Calculated properties

Formula, Symmetry, Case, Method, Remark, Result, measured
anatase-type zirconium oxide, -, -, PET-OMAD-S (machine-learned potential), -, mean atomic volume 14.2 Å³/atom, ZrO2 (P21/c): volume = 11.70 Å³/atom (diffraction)
BN, Fmm2, -1.2% uniaxial strain along [100], DFT-HSE06, -, calculated band gap 4.61 eV, "unstrained BN (phase not stated): band gap = 6.4 eV (300 K, indirect)"
Na2Ti2Sb2O, I4/mmm, ε_biax = +1.2% in the (110) plane, DFT-PBE, -, mean atomic volume 21.0 Å³/atom, unstrained Na2Ti2Sb2O (I4/mmm): volume = 20.40 Å³/atom (diffraction)
KGe2Br5, I4/mcm, in the KSn2Br5 lattice, DFT-PBEsol, -, calculated direct band gap 2.167 eV, -
ordered Zn2Ge0.5Si0.5O4, I-4, +2% axial strain along [110] at fixed cross-section, HSE03, -, calculated band gap 3.69 eV, -
Li2ScTiRh4, R-3m, -, DFT-PBE, -, E_form -0.61 eV atom⁻¹, -
Pb3STe2, Cmmm, -, optB86b-vdW, doubtful: it includes the strain energy of another functional's geometry, E − E(I4/mmm ordering) 14.18 meV per atom, -
silicon dioxide, I41/amd, -, DFT-PBEsol, doubtful, directionally averaged hole effective mass (harmonic mean) 2.459 m0, -
Ti4MoC5, R-3m, [0001] axis strained uniaxially by +1%, PET-MAD-S 1.6 (machine-learned potential), -, total energy per atom referenced to zero strain 1.115 meV per atom; σ_uniaxial (tensile > 0) 3.594 GPa, -
TaWSe4, P-6m2, -, DFT-PBE, -, electronic DOS in a window of about ±0.2 eV centered on the Fermi energy 0.444 states/eV per atom, -
Tl6ClBr5, C2/m, -, DFT-r2SCAN, doubtful, effective mass of electrons 0.24 m0, -
WTi2Se6, C2/m, -, r²SCAN+rVV10, -, "⟨d_NN⟩ (W site, 6-fold coordination) 2.550 angstrom", -
ordered ZnSe0.4Te0.6, R3m, "under biaxial strain of +2% in the (10-10) plane, other dimensions fixed", DFT-PBE, -, directionally averaged hole effective mass (harmonic mean) 0.164 m0; total energy per atom referenced to zero strain 6.909 meV per atom; mean in-plane stress σ_∥ (positive = tensile) 2.078 GPa, -
Pt2CoPdGe2Si2, Pm, -, AM05, doubtful: it includes the strain energy of another functional's geometry, E_form -0.55 eV atom⁻¹, -
Al2PAs, R3m, +0.5% biaxial strain in the (0001) plane, rSCAN, -, mean atomic volume 21.8 Å³/atom, -
K2AgBiSb2, P-4m2, -, PET-MAD-S 1.6 (machine-learned potential), doubtful: it relaxed to a cell whose proportions differ from the given one's by over 8%, E_form -0.33 eV atom⁻¹, -
Ag2Pd7Sn3, P3m1, -, MACE-MPA-0 (machine-learned potential), -, lowest zone-centre optic mode frequency (negative when imaginary) 31.34 cm⁻¹, -
VSSe, P3m1, -, PBE+D3(BJ), -, lattice parameter a 3.222 angstrom; lattice parameter c 17.38 angstrom; volumetric mass density 5.163 g/cc; mean NN distance 2.394 angstrom; shortest S nearest-neighbour distance 2.328 angstrom; maximum distance from S to its first-shell neighbors 2.351 angstrom, -
Si5C3, Cm, "under biaxial strain of -2.4% in the (001) plane, other dimensions fixed", Tersoff (force field), -, total energy per atom referenced to zero strain 20.34 meV per atom; mean in-plane stress σ_∥ (positive = tensile) -11.94 GPa, -
lithium iron(III) diphosphate, P21, [001] axis strained uniaxially by -1%, SevenNet-l3i5 (machine-learned potential), not the ground state, total energy per atom referenced to zero strain 0.359 meV per atom; σ_uniaxial (tensile > 0) -0.917 GPa, -
VHf, Pm-3m, -, SCAN, not the ground state, electronic DOS in a window of about ±0.2 eV centered on the Fermi energy 0.537 states/eV per atom; mean carrier speed at the Fermi energy 4.814 10⁵ m/s; spin polarization near the Fermi level -55.01 %; maximum local spin moment 1.968 μB, -
MgCd2ZnS4, R3m, -, SevenNet-0 (machine-learned potential), without LO-TO splitting, ω_max(Γ) 337 cm⁻¹, -
Na2FeO2F, P-3m1, -, PBE+U, -, lattice parameter a 3.101 angstrom; lattice parameter c 16.42 angstrom, -
CoNiSi4, R-3m, [0001] axis strained uniaxially by -0.8%, DFT-r2SCAN, -, electronic DOS in a window of about ±0.4 eV centered on the Fermi energy 0.186 states/eV per atom, -
Ge2SbGaTe5, P3m1, ε_biax = +1.6% in the (0001) plane, DFT-PBE, doubtful, electronic DOS in a window of about ±0.2 eV centered on the Fermi energy 0.224 states/eV per atom, -
BeGa2O4, P21/m, ε_biax = +3.6% in the (001) plane, HSE06@PBE, -, calculated band gap 4.07 eV, -
ordered Y3Sc0.5In0.5N4, P2/m, ε_biax = +1% in the (001) plane, PBE+rVV10L, -, effective mass of electrons 0.24 m0, -
ordered Mg0.2Zn0.8S, R3m, -, PBE+D3(BJ), -, effective mass of electrons 0.18 m0, -
AlInN2, Cm, "+1.5% biaxial strain in the (001) plane, other dimensions held", DFT-PBEsol, -, lowest zone-centre optic mode frequency (negative when imaginary) 95.92 cm⁻¹, -
RuRhCo8, P3m1, [11-20] axis strained uniaxially by +1%, DFT-PBE, -, mean atomic volume 11.7 Å³/atom, -
Si3Ge2Sn, Imm2, ε_biax = +2.4% in the (001) plane, DFT-PBEsol, -, mean atomic volume 23.6 Å³/atom, -
ordered W0.5Mo0.5O3, -, "2D form, +0.75% in-plane biaxial strain", DFT (LDA), doubtful, VBM depth below vacuum 8.36 eV, -